DFT results

We ran mBJ on MgZnZr2O6 (R3) and found that its electron band mass is 1.64 m_0.

When Na4AsBr (I4/mmm) (-3% biaxial strain in the (001) plane, other dimensions held) is calculated with vdW-DF-C09, the lowest Γ-point phonon frequency excluding acoustic modes (imaginary reported as negative) is 33.61 cm-1.

When SnGe3Se3Te (Pm) is calculated with HSE06@PBE, the computed lowest direct band-gap energy E_dir is 0.769 eV.

We ran rSCAN on Zn3SeTe2 (P3m1) and found that its electron band mass is 0.13 m_0.

We ran PET-OMAD-S+D3(BJ) (machine-learned potential) on WS2 (P63/mmc) (+2% uniaxial strain along [11-20]) and found that its atomic volume is 16.7 Å3/atom. Experiment gives unstrained WS2 (P63/mmc) a volume of 17.68 Å³/atom (diffraction).

When ordered Si2.5Ge0.5Sb4 (Pm) (+2% uniaxial strain along [100]) is calculated with GGA-PBEsol, the unit-cell parameter a is 10.99 angstrom, the lattice parameter b is 4.323 angstrom, the cell parameter along the c axis is 10.81 angstrom, the density ρ is 4.428 g/cm^3, the average nearest-neighbor distance is 2.628 angstrom and the shortest center-to-vertex distance in the Sb coordination polyhedron is 2.600 angstrom.

When Al5InP2As4 (Pmm2) (-2.4% biaxial strain in the (010) plane) is calculated with r²SCAN, the electron band mass is 0.37 m_0.

We ran r²SCAN on ordered Mg0.5Zn0.5O (P-3m1) (+2.4% uniaxial strain along [11-20]) and found that its electron band mass is 0.34 m_0.

We ran WC on LuHf (P-6m2) and found that its density of electronic states g(E) within roughly 0.2 eV on either side of the Fermi level is 1.234 states/eV per atom and its average band velocity magnitude at EF is 2.825 10⁵ m/s.

When PbTiO3 (Amm2) is calculated with r²SCAN, the computed VBM–CBM gap is 2.21 eV.

When Nb6AlIn (Pm-3) is calculated with r²SCAN, the density of electronic states g(E) within roughly 0.2 eV on either side of the Fermi level is 1.373 states/eV per atom.

We ran PET-OMat-S (machine-learned potential) on AuIrGe2 (Pmn21) and found that its lowest Γ-point phonon frequency excluding acoustic modes (imaginary reported as negative) is 28.71 cm-1.

When Pb2HfRuO6 (P4mm) is calculated with RPBE (remark: doubtful: it includes the strain energy of another functional's geometry), the E_form is -1.71 eV/atom.

When FeCa2Si2O7 melilite is calculated with PBE+U, the unit-cell parameter a is 7.997 angstrom and the cell parameter along the c axis is 5.060 angstrom.

When GeSi2O6 (C222) (-2.4% biaxial strain in the (001) plane) is calculated with GGA-PBE, the computed lowest direct band-gap energy E_dir is 4.660 eV.

When NiPtFeMn (Pmmm) is calculated with GGA-PBE, the density of electronic states g(E) within roughly 0.2 eV on either side of the Fermi level is 1.070 states/eV per atom, the average band velocity magnitude at EF is 2.900 10⁵ m/s, the DOS spin polarization near EF is -44.13 %, the largest local spin magnetic moment μ_spin is 3.345 Bohr magnetons, the direction-averaged Drude plasma frequency is 5.845 eV and the direction-averaged ρλ is 6.990 10⁻¹⁶ Ω m².

We ran GGA-PBEsol on NiCu2Zn (P4/mmm) (+1.6% biaxial strain in the (001) plane, other dimensions held) and found that its computed VBM–CBM gap is 0.00 eV.

We ran GGA-PBE on Fe3Zr2Ge (P63/mmc) (spins ferromagnetic) and found that its E_form is -0.46 eV/atom.

When L12 TaRh3 (Pm-3m) is calculated with GGA-PBEsol, the C44 is 209.9 GPa, the polycrystalline Poisson's ratio ν (Hill average) is 0.258, the polycrystalline longitudinal elastic wave velocity vl is 6.029 km/s, the S-wave velocity of the polycrystalline material is 3.445 km/s and the Debye temperature (elastic) is 470.4 K.

We ran GGA-PBE on PbInGd (P63/mmc) (on the lattice of GdAgPb) and found that its largest local spin magnetic moment μ_spin is 6.738 Bohr magnetons.

When K2TaF4Cl2 (P4/mmm) is calculated with MACE-MPA-0 (machine-learned potential), the lowest Γ-point phonon frequency excluding acoustic modes (imaginary reported as negative) is 36.72 cm-1.

We ran PBE0@PBE on ZnMg2O3 (Immm) (-2.4% biaxial strain in the (010) plane) and found that its computed VBM–CBM gap is 5.74 eV.

We ran PBE+D3(BJ) on a two-dimensional (2D) nanosheet of BiSb3S6 and found that its electron affinity χ is 5.07 eV.

We ran GGA-PBEsol on L12 PdNi3 (Pm-3m) and found that its density ρ is 10.18 g/cm^3, its average nearest-neighbor distance is 2.535 angstrom, its unit-cell parameter a is 3.585 angstrom and its ⟨d⟩ from the Ni site to its 12 NNs is 2.535 angstrom.

When FeSrCO2 (P4/mmm) (+0.75% uniaxial strain along [001]) is calculated with GGA-PBE, the net magnetization is 0.34 Bohr magnetons per atom.

When MnCrTe2 (Imm2) is calculated with MACE-MPA-0 (machine-learned potential), the B0 is 48 GPa.

We ran WC on C15 ScAl2 (Fd-3m) (+1.5% biaxial strain in the (001) plane) (remark: without LO-TO splitting) and found that its highest Γ-point phonon frequency is 466 cm-1.

We ran PBE0@PBE on wurtzite SiC (-1.5% biaxial strain in the (0001) plane) and found that its computed lowest direct band-gap energy E_dir is 5.958 eV. Measurements on unstrained SiC (cubic, F-43m) find a smallest direct gap of 6.0 eV (300 K).

When Sn2CaBaO6 (P4/mmm) is calculated with r²SCAN, the C33 is 312.7 GPa, the C44 is 83.11 GPa, the polycrystalline Poisson's ratio ν (Hill average) is 0.258, the polycrystalline longitudinal elastic wave velocity vl is 6.809 km/s, the S-wave velocity of the polycrystalline material is 3.890 km/s and the Debye temperature (elastic) is 540.3 K.

When BiAuLi2 (F-43m) is calculated with WC, the density of electronic states g(E) within roughly 0.2 eV on either side of the Fermi level is 0.132 states/eV per atom.

When BN (Fmm2) (-3% uniaxial strain along [010]) is calculated with DFT-LDA (remark: without LO-TO splitting), the highest Γ-point phonon frequency is 1380 cm-1. In the lab, unstrained BN (hexagonal layered (h-BN), P63/mmc) shows a highest zone-centre phonon of 1365 cm⁻¹ (powder, Raman spectroscopy).

We ran GGA-PBEsol on NiTiSi2 (Pmn21) (+1.6% biaxial strain in the (001) plane, other dimensions held) and found that its average nearest-neighbor distance is 2.424 angstrom, its shortest center-to-vertex distance in the Ni coordination polyhedron is 2.376 angstrom and its maximum first-shell bond length around nickel is 2.539 angstrom.